VWSi2C4 (P3m1), 1 + 1 superlattice by DFT (PBE) => E_form 0.18 eV per atom
tetragonal ordered PbGe0.5Si0.5 (P-4m2) by LDA (VWN) => density of electronic states g(E) within roughly 0.4 eV on either side of the Fermi level 0.153 states/eV per atom
hexagonal Cu2 Ga1 In1 O4 (P-6m2), m/n superlattice, m = 2, n = 2 by DFT-LDA => E_form -1.36 eV per atom
BiSbSe3, sheet, two layers, parallel, Se over Sb by PBE+D3(BJ) => length of lattice vector a 4.061 Å, ⟨dNN⟩ 2.857 Å, height difference Δz between the highest and lowest atoms 16.75 Å, interlayer separation d (center to center) 9.786 Å
M'-type YTaO4 by RPBE => hole conductivity effective mass (directional harmonic mean) 1.944 mₑ
In1 Te1, atomically thin sheet, 2L, parallel orientation, Te eclipsing Te by PBE+D3(BJ) => bilayer E_bind per unit area 0.176 J m-2
InBAl2Sb2AsP (Pmm2), 1 + 1 superlattice by DFT (PBEsol) => volumetric mass density 4.641 g/cm3, ⟨dNN⟩ 2.344 Å, length of lattice vector a 4.013 Å, length of lattice vector b 8.156 Å, c lattice constant 5.783 Å, P–neighbour distance averaged over the 4 closest atoms 2.457 Å
hexagonal C2 Si1 Ta1 (P63mc) by PET-MAD-S 1.6 (machine-learned potential) => atomic volume 12.3 A^3/atom
orthorhombic Co2 Fe2 Ni2 Pd1 Pt1 (Pmmm), m/n superlattice, m = 2, n = 2 by EAM (force field) => atomic volume 12.0 A^3/atom
hexagonal La1 O6 Sc2 Y1 (P-6m2), m/n superlattice, m = 2, n = 2 by DFT-LDA (remark: doubtful: it includes the strain energy of another functional's geometry) => E_form -3.86 eV per atom
tetragonal Ba1 Cu1 O2 Sr1 Te1 (P4/mmm), m/n superlattice, m = 2, n = 2 by MACE-MPA-0 (machine-learned potential) => atomic volume 21.1 A^3/atom
monoclinic Br1 Cl2 I1 K4 (P2/m), m/n superlattice, m = 3, n = 3 by DFT-LDA (remark: doubtful) => hole conductivity effective mass (directional harmonic mean) 1.832 mₑ
monoclinic Cd1 Mg1 O4 Zn2 (Pm), m/n superlattice, m = 1, n = 1 by SevenNet-l3i5 (machine-learned potential) => GH 33.93 GPa, aggregate Young's modulus Y (VRH) 92.60 GPa, max. Γ phonon freq. (computed cell) 530.4 cm-1, Voigt-Reuss-Hill Poisson ratio ν_VRH 0.365, polycrystalline longitudinal sound velocity 5.578 km/s, transverse acoustic velocity vT in polycrystalline form 2.574 km/s
trigonal Hg2 Nb3 Zr3 (P321), m/n superlattice, m = 3, n = 3 by DFT (PBEsol) => volumetric mass density 10.19 g/cm3, ⟨dNN⟩ 2.736 Å, length of lattice vector a 7.592 Å, c lattice constant 9.338 Å, Zr–neighbour distance averaged over the 14 closest atoms 3.157 Å, Nb–neighbour distance averaged over the 14 closest atoms 3.093 Å
α-WO3 (P4/nmm) by DFT-LDA (remark: doubtful: it includes the strain energy of another functional's geometry) => E_form -2.50 eV per atom [measured: WO3 (P21/c): formation enthalpy -194 kcal/mol (298 K)]
orthorhombic ordered InI0.5Br0.5 (Amm2), m/n superlattice, m = 1, n = 1 by r2SCAN meta-GGA => effective mass of electrons 0.25 mₑ
tetragonal Fe2 N1 Rh2 (P4/mmm) by SevenNet-0 (machine-learned potential) => bulk modulus 252 GPa
hexagonal Br1 P1 Ti2 (P-6m2) by DFT (PBE) => density of electronic states g(E) within roughly 0.4 eV on either side of the Fermi level 0.530 states/eV per atom
NbVO4 (Cmmm), 1 + 1 superlattice by SCAN => net spin moment 0.32 μB/atom
Mo1 Te2, atomically thin sheet, 2L, parallel orientation, Te eclipsing Te by DFT-LDA => theoretical direct band gap 1.218 eV
ordered InSe0.5S0.5, atomically thin sheet, two stacked monolayers, same orientation, sulfur over hollow sites by HSE06@PBE => theoretical direct band gap 1.873 eV
Bi2SSe2, sheet, two layers, turned 180°, Se over Bi by PBE+D3(BJ) => length of lattice vector a 4.075 Å, ⟨dNN⟩ 2.873 Å, height difference Δz between the highest and lowest atoms 16.39 Å, interlayer separation d (center to center) 9.541 Å
monoclinic Mg1 O3 Sn1 (Cm) by SevenNet-l3i5 (machine-learned potential) => atomic volume 11.6 A^3/atom
Mo1 Se2, atomically thin sheet, bilayer, one layer rotated by 180°, Se directly above Se by rev-vdW-DF2 => ionization potential 5.54 eV
Se1 Te1 W1, atomically thin sheet by PBE+D3(BJ) => length of lattice vector a 3.390 Å, ⟨dNN⟩ 2.604 Å, height difference Δz between the highest and lowest atoms 3.513 Å
cubic Br6 Cs2 W1 (Fm-3m) by DFT (PBEsol) => E_form -1.22 eV per atom [measured: formation enthalpy -1132 kJ/mol (single crystal, 298 K)]
tetragonal Cd2 Mg1 O4 Zn1 (P-4m2), m/n superlattice, m = 2, n = 2 by WC => atomic volume 14.0 A^3/atom
tetragonal ordered GaAs0.5P0.5 (P-4m2), m/n superlattice, m = 3, n = 3 by PET-OMAD-S (machine-learned potential) => atomic volume 21.4 A^3/atom
orthorhombic Co2 Ni2 Pd1 Pt3 (Pmm2) by DFT (PBE) => net spin moment 0.86 μB/atom
monoclinic Co1 Ni1 Rh1 Ru1 (Pm), m/n superlattice, m = 1, n = 1 by SCAN => net spin moment 0.74 μB/atom
monoclinic ordered SnS0.25Se0.75 (Pm) by rev-vdW-DF2 => theoretical VBM–CBM gap 0.67 eV [measured: SnS0.25Se0.75 (alloy, Pnma): band gap 0.94 eV (300 K)]
tetragonal Ba1 Mo1 O6 Sr1 W1 (P4mm), m/n superlattice, m = 1, n = 1 by DFT (PBEsol) => density of electronic states g(E) within roughly 0.4 eV on either side of the Fermi level 0.350 states/eV per atom